DFT results

GW (G₀W₀@PBE) run on rock-salt AgBr (space group Fm-3m) finished: calculated direct band gap = 3.695 eV [observed: AgBr (phase not stated): smallest direct gap = 4.44 eV (4.2 K, exciton peak plus binding energy, optical absorption)]
hybrid DFT (HSE06) run on HfWO4 (space group No. 4), shear strain of +4.5% between the [100] and [010] directions (remark: doubtful: the step to a band edge, which was taken from another method's bands, may not hold here) finished: calculated direct band gap = 0.337 eV
DFT (PBEsol) run on Ti4PdPt3Sn4 (space group No. 215) finished: calculated direct band gap = 0.755 eV
DFT (PBE) run on orthorhombic tridymite (SiO2) (space group No. 20), +1.6% strain along the [100] axis, no transverse cell relaxation finished: calculated direct band gap = 5.518 eV [observed: unstrained SiO2 (P42/mnm): optical gap = 8.75 eV (single crystal, 290 K, optical absorption threshold)]
PBEsol0 run on BiSbS3 (space group No. 11) finished: calculated direct band gap = 1.525 eV
PBEsol+D3 run on Al6As5Sb (space group No. 156), biaxially strained by +1% in the (0001) plane, cell otherwise fixed finished: calculated direct band gap = 0.508 eV
LAK run on Ba2BiTaO6 (space group No. 25) finished: calculated direct band gap = 2.816 eV [observed: Ba2BiTaO6 (R-3): band gap = 3.2 eV (film, 40 nm, optical absorption)]
PBE0 run on orthorhombic GeS (space group Pnma), +2% biaxial strain in the (100) plane finished: calculated direct band gap = 2.914 eV [observed: unstrained GeS (Pnma): smallest direct gap = 1.59 eV (single crystal, 295 K, photoreflectance)]